Computed values

Q: What does PBE+D3 give for BaCu₂Se₂ [I4/mmm]?
A: The volume is 21.1 Å³ per atom.
Experiment gives it a volume of 21.52 Å³/atom (diffraction).

Q: What does PBE+D3(BJ) give for ZnSnF₆ [Pm] (+2% equibiaxial strain in (100))?
A: The volume is 13.7 Å³ per atom.
When unstrained ZnSnF6 (R-3) is measured, the volume is 13.55 Å³/atom (diffraction).

Task: estimate the PBE+U result for Eu4NiGa12 [Im-3m].
Answer: volume 20.5 Å³ per atom

Q: What does DFT-PBE give for In₃NPAs [Cm]?
A: The volume is 23.4 Å³ per atom.

Task: estimate the PBE+U result for Ba₂RuMnO₆ [C2/m].
Answer: volume 13.9 Å³ per atom

Task: estimate the DFT-PBEsol result for Ba₂TaZrO₆ [P4/mmm].
Answer: volume 14.1 Å³ per atom

Q: What does PET-MAD-S 1.6 (machine-learned potential) give for Si₂CGe [R3m]?
A: The volume is 15.2 Å³ per atom.

Task: estimate the DFT-PBE result for InAlN₂ [P3m1].
Answer: volume 13.2 Å³ per atom

Task: estimate the DFT-PBE result for PdNi₃ [C2/m] (+1.6% [001] uniaxial strain).
Answer: volume 12.1 Å³ per atom

Task: estimate the SevenNet-0 (machine-learned potential) result for Cr₃Hf₂ZrN₆ [Amm2].
Answer: volume 10.5 Å³ per atom

Task: estimate the PET-OMat-S (machine-learned potential) result for Cs2AuMnCl6 [P-3m1] (at 4 GPa).
Answer: volume 25.2 Å³ per atom

Q: What does PET-OMAD-S (machine-learned potential) give for GeO₂ [P3₂21] (at a pressure of 9 GPa)?
A: The volume is 11.4 Å³ per atom.
When GeO2 (P3121) at ambient pressure is measured, the volume is 13.54 Å³/atom (298 K, diffraction).

Task: estimate the DFT-PBEsol result for TiS [P4/nmm] (remark: doubtful: it relaxed to a cell whose proportions differ from the given one's by over 8%).
Answer: volume 14.8 Å³ per atom
In the lab, TiS (R-3m) shows a volume of 14.86 Å³/atom (diffraction).

Q: What does PET-OMAD-S (machine-learned potential) give for CdZnSe₂ [P3m1]?
A: The volume is 25.2 Å³ per atom.

Task: estimate the DFT-PBE result for AuH [P6₃mc].
Answer: volume 13.3 Å³ per atom

Q: What does DFT-PBEsol give for HFeSe₂ [P1̄]?
A: The volume is 16.0 Å³ per atom.

Task: estimate the DFT-r2SCAN result for hexagonal ReB₂.
Answer: volume 9.1 Å³ per atom
Experiment gives it a volume of 9.08 Å³/atom (diffraction).

Task: estimate the Stillinger-Weber (force field) result for Cd₂Hg₂S₃Te [P3m1].
Answer: volume 27.0 Å³ per atom

Q: What does SevenNet-l3i5 (machine-learned potential) give for TaNiGa₂ [I4/mmm]?
A: The volume is 15.2 Å³ per atom.

Task: estimate the PET-MAD-S 1.6 (machine-learned potential) result for La2GaAlO6 [P4/mmm] (at 5 GPa).
Answer: volume 10.9 Å³ per atom

Task: estimate the DFT-r2SCAN result for CoAl [P-6m2].
Answer: volume 12.1 Å³ per atom

Q: What does rev-vdW-DF2 give for Si₇C₄Ge₃ [R3m] (at a pressure of 3 GPa)?
A: The volume is 14.0 Å³ per atom.

Q: What does MACE-MPA-0 (machine-learned potential) give for wurtzite ZnO [P63mc] (+0.8% uniaxial strain along [1-100])?
A: The volume is 12.4 Å³ per atom.
As measured, unstrained ZnO (P63mc) has a volume of 11.90 Å³/atom (298 K, diffraction).

Task: estimate the DFT-PBE result for CrSb₂ [Fdd2].
Answer: volume 23.0 Å³ per atom
Experiment gives CrSb2 (Pnnm) a volume of 22.59 Å³/atom (diffraction).